{"compound": "cadmium mercury telluride (Cd2Hg5Te7)", "space_group": "No. 119", "method": "HSE06 hybrid DFT", "theoretical widest gap near the Fermi level [eV]": 0.294, "theoretical gap between filled and empty levels [eV]": 0.294}
{"compound": "yttrium indium vanadium oxide (YInV2O8)", "space_group": "No. 119", "system": "Mo dopant on a vanadium site (site 2 of 2), 1 in 8", "method": "DFT-LDA", "theoretical widest gap near the Fermi level [eV]": 2.396, "theoretical gap between filled and empty levels [eV]": 0.000}
{"compound": "Mg2SnZnO4", "space_group": "Pmm2", "method": "DD-RSH-CAM", "theoretical widest gap near the Fermi level [eV]": 2.256, "theoretical gap between filled and empty levels [eV]": 2.256}
{"compound": "CdInGaO4", "space_group": "Cm", "method": "HSE06 hybrid DFT", "theoretical widest gap near the Fermi level [eV]": 2.021, "theoretical gap between filled and empty levels [eV]": 2.021}
{"compound": "HfZr3S6Se2", "space_group": "No. 8", "method": "r²SCAN+D3(BJ)", "theoretical widest gap near the Fermi level [eV]": 0.782, "theoretical gap between filled and empty levels [eV]": 0.782}
{"compound": "zircon-type YVO4", "system": "Ge dopant on an O site, 1 in 24", "measured": "undoped YVO4 (zircon, I41/amd): band gap 3.8 eV (single crystal, optical absorption and reflectance)", "method": "HSE06 hybrid DFT", "theoretical widest gap near the Fermi level [eV]": 1.661, "theoretical gap between filled and empty levels [eV]": 1.661, "net spin moment of the cell [μB]": 2, "largest spin moment on one atom [μB]": 0.740}
{"compound": "ZnIn3AsSe4", "space_group": "No. 1", "method": "r²SCAN+D3(BJ)-ATM", "theoretical widest gap near the Fermi level [eV]": 1.264, "theoretical gap between filled and empty levels [eV]": 1.264}
{"compound": "scandium indium fluoride (Sc2InF7)", "space_group": "No. 65", "method": "DSH", "theoretical widest gap near the Fermi level [eV]": 6.374, "theoretical gap between filled and empty levels [eV]": 6.374}